First-principles data

formula & symmetry & system & theory & volume [Å³ per atom] & lab value \\
\hline
monoclinic Pt$_3$Sr$_2$O$_8$ & C2/m & - & r²SCAN & 13 & - \\
orthorhombic Hg$_3$Tl$_2$S$_4$ & Ibam & - & r2SCAN+rVV10 & 26 & Hg3Tl2S4 (C2/c): volume 25.07 Å³/atom (293 K, diffraction) \\
YNi4B & Imma & - & r²SCAN & 12 & - \\
hexagonal IrVB & P$\bar{6}$2m & nonmagnetic calculation & r²SCAN & 11 & - \\
cubic Pd$_3$Eu & Pm$\bar{3}$m & - & GGA-PBE & 18 & - \\
tetragonal UAuSe & P4/nmm & - & GGA-PBE & 23 & - \\
inverse spinel NiLi$_2$F$_4$ & P4$_1$22 & - & r²SCAN & 10 & - \\
orthorhombic Th$_2$K$_5$F$_{13}$ & Amm2 & - & r²SCAN & 16 & - \\
RbCoO2 & P4/nmm & - & r2SCAN+rVV10 & 15 & - \\
monoclinic BiNdBa$_2$O$_6$ & P2$_1$/c & - & r²SCAN & 17 & - \\
triclinic AlNaSi$_3$O$_8$ & P1 & - & r²SCAN & 14 & AlNaSi3O8 (P-1): volume 12.77 Å³/atom (diffraction) \\
orthorhombic Zn$_6$Co$_4$LaCa & Cmmm & - & r²SCAN & 16 & - \\